Calculated properties

Crystal & Space group & System & Method & Remark & Result & measured \\
\hline
TiMo$_7$ & R$\bar{3}$m & neutral antisite titanium on the molybdenum sublattice (site 2 of 3), Ti-rich limit, 32-atom supercell & LDA & doubtful: it includes the strain energy of another functional's geometry & formation energy -0.5 eV & - \\
FeSi2 & P4/mmm & (001) surface, 5.1 Å film & HSE06 & - & work function 5.3 eV & FeSi2 (Cmce): work function = 4.7 eV (film, ultraviolet photoelectron spectroscopy) \\